Calculated properties

Compound, Space group, Theory, Mean atomic volume [Å³ per atom], experiment
Y3Al, "Pmmn, #59", r2SCAN, 28, -
C25H34O3, P1, r2SCAN+rVV10, 8, -
La6GeBi2Te3, "C2/m, #12", r2SCAN+rVV10, 34, -
Ni8P, "I4/mmm, #139", r2SCAN, 10, -
Ti4CBi2, "Pbam, #55", r2SCAN, 19, -
Ni5InSe, P4/mmm, r2SCAN, 13, -
K2CrSe3, C2/c, r2SCAN+rVV10, 28, -
Sc2Cu4Ga3Al, "P-4m2, #115", r2SCAN, 16, -
UPu2S5, Pnma, r2SCAN, 22, -
Tl3Sc2CrS6, "C2/m, #12", r2SCAN, 22, -
ScMgZrAl, F-43m, r2SCAN, 20, -
Ba2In6Sn, P-3m1, r2SCAN, 30, -
Pb2MnV2O8(OH), "P2_1/m, #11", r2SCAN+U, 13, "volume 12.91 Å³/atom (293 K, diffraction)"
KAgSeF6, "P312, #149", r2SCAN, 18, -
Ta6PtIn, "Pm-3, #200", r2SCAN, 18, -
CaB12 (calcium dodecaboride), "Fm-3m, #225", r2SCAN, 8, -